Simulation summary

According to vdW-DF-cx, ZnHg2STe2 (P3m1) has a volume of 30.1 A^3/atom.
According to r²SCAN+D3(BJ), Al$_4$GaInSe$_6$ (Cm, No. 8) has a volume of 25.9 A^3/atom.
At the PBEsol+D3(BJ) level, Al$_2$K$_2$S$_3$Te (C2, No. 5) (remark: doubtful: it includes the strain energy of another functional's geometry) shows a heat of formation of -1.17 eV atom⁻¹.
According to GGA-PBEsol, Co3NiCu2 (P4mm) (-0.5% biaxial strain in the (001) plane) has a unit-cell parameter a of 2.446 Å, a lattice parameter c of 10.69 Å, a density of 9.412 g cm⁻³, an average nearest-neighbor distance of 2.430 Å, a d$_{min}$(Cu–first shell) of 2.446 Å and a largest Cu–ligand distance in the first coordination shell of 2.539 Å.
At the r²SCAN level, Ag$_2$Al$_4$CoPt (P4mm, No. 99) (remark: without LO-TO splitting) shows a highest phonon wavenumber at q = 0 (without LO–TO splitting) of 389 cm^-1.
At the HSE level, BeCu2F4 (I-42m) shows a calculated smallest direct gap of 2.171 eV and a median energy of optical excitations of 10.53 eV.
At the PBE+U level, CrIr$_2$O$_9$Sr$_3$ (Cmcm, No. 63) shows a heat of formation of -2.23 eV atom⁻¹.
At the r²SCAN level, TaTe$_8$W$_3$ (P-6m2, No. 187) (remark: doubtful: it includes the strain energy of another functional's geometry) shows a heat of formation of -0.18 eV atom⁻¹.
According to GGA-PBEsol, BiIn$_2$Sb (P2$_1$/m, No. 11) (remark: doubtful) has a density of states within about 0.2 eV of the Fermi energy of 0.307 states/eV per atom.
At the GGA-PBEsol level, CsO$_2$Sm (R-3m, No. 166) shows a total magnetic moment per atom of 1.25 μ_B/atom.
According to r²SCAN, AlGa3Te6 (R-3) has a volume of 27.8 A^3/atom.
According to r²SCAN, Cd$_5$Hg$_3$S$_7$Se (P3m1, No. 156) (lattice parameters set to Hg$_3$Zn$_5$S$_7$Se values) has a CBM effective mass of 0.11 m0.
At the r²SCAN level, alpha-Sr2VO4 (I4/mmm) (+0.75% biaxial strain in the (001) plane) shows a total magnetic moment per atom of 0.14 μ_B/atom.
According to GGA-PBEsol, CoGa$_5$Pd$_4$ (P4/mmm, No. 123) has a density of 10.02 g cm⁻³, an average nearest-neighbor distance of 2.603 Å, a unit-cell parameter a of 2.971 Å, a lattice parameter c of 15.65 Å and an average distance from the Ga site to the atoms in its nearest-neighbour shell of 2.702 Å.
At the MACE-MPA-0 (machine-learned potential) level, NiCo2Ge2 (P4/mbm) shows a lowest zone-center optical phonon frequency (negative if imaginary) of 46.90 cm^-1.
According to mTASK, C$_8$H$_4$N$_2$S$_2$ (P2$_1$/c, No. 14) (under 6 GPa pressure) has a calculated smallest direct gap of 3.423 eV.
At the r²SCAN level, As$_3$Cd$_2$Sr$_2$ (C2/m, No. 12) (lattice parameters set to Sr$_2$Zn$_2$As$_3$ values) shows an average nearest-neighbor distance of 2.728 Å and an average distance from the Cd site to its 4 nearest neighbors of 2.690 Å.
According to GGA-PBEsol, Ge$_3$Se$_8$Sr$_2$ (C2/m, No. 12) (under 4 GPa pressure) has a calculated band-gap energy of 0.00 eV.
At the HSE level, HgMgTe$_2$ (Pmn2$_1$, No. 31) (under uniaxial strain of -1.5% in the [010] direction) shows a largest Hg–ligand distance in the first coordination shell of 2.846 Å and an average lateral strain of 0.477 %.
At the r²SCAN level, tetragonal NbO$_4$Y (I4$_1$/a, No. 88) ((001)-plane biaxial strain: -2%) (remark: doubtful) shows a directional harmonic mean hole mass ⟨1/m$_h$*⟩⁻¹ of 1.986 m0.
According to rigid-ion Morse (force field), Ba$_2$O$_6$SnTi (P4/mmm, No. 123) (under uniaxial strain of +1.5% in the [001] direction) has an energy difference ΔE with respect to the unstrained lattice of 1.626 meV/atom and a uniaxial stress σ (positive in tension) of 2.539 GPa.
According to HSE, AlNaS$_2$ (R-3m, No. 166) has a calculated smallest direct gap of 2.052 eV.
According to PET-OMat-S (machine-learned potential), Ti3Pt4 (I4/mmm) has a lowest zone-center optical phonon frequency (negative if imaginary) of 59.86 cm^-1.
At the TPSS level, La4O3 (I4/mmm) (+0.5% biaxial strain in the (001) plane) shows a calculated band-gap energy of 0.00 eV.
According to MACE-MPA-0 (machine-learned potential), Ge$_4$PdV$_7$ (P-3m1, No. 164) has a lowest zone-center optical phonon frequency (negative if imaginary) of 43.03 cm^-1.
At the PET-MAD-S 1.6+D3(BJ) (machine-learned potential) level, C$_{13}$H$_{10}$N$_4$O$_5$ (C2, No. 5) (under 2 GPa pressure) shows a volume of 8.7 A^3/atom. As measured, C13H10N4O5 (C2) at ambient pressure has a volume of 9.89 Å³/atom (120 K, diffraction).
At the r²SCAN+D3(BJ) level, C$_{14}$H$_{14}$Cl$_2$HgN$_2$O (P-1, No. 2) (remark: doubtful) shows a directional harmonic mean hole mass ⟨1/m$_h$*⟩⁻¹ of 2.671 m0.
At the r²SCAN level, CdTe$_8$Zn$_7$ (P3m1, No. 156) shows a volume of 29.4 A^3/atom.
At the r²SCAN level, Al$_5$CoNiTa (Pmm2, No. 25) (lattice parameters set to TaNbNiAl$_5$ values) shows an elastic Debye temperature θ$_D$ of 431.1 K.
According to BEEF-vdW, Ag$_3$C$_6$LiNa$_2$ (R32, No. 155) has an absorption edge at α = 10 μm⁻¹ of 3.232 eV, an optical reflectivity at a wavelength of 589 nm of 12.21 %, a refractive index at a wavelength of 589 nm of 2.074, an optical extinction coefficient at a wavelength of 589 nm of 0.000, a refractive index at a wavelength of 193 nm of 1.549 and an optical extinction coefficient at a wavelength of 193 nm of 0.801.
At the r²SCAN+rVV10 level, W5TaNi2 (P-4m2) shows a heat of formation of 0.14 eV atom⁻¹.
At the BEEF-vdW level, L12 Ir$_3$V (under 2 GPa pressure) shows a K$_0$ of 318 GPa.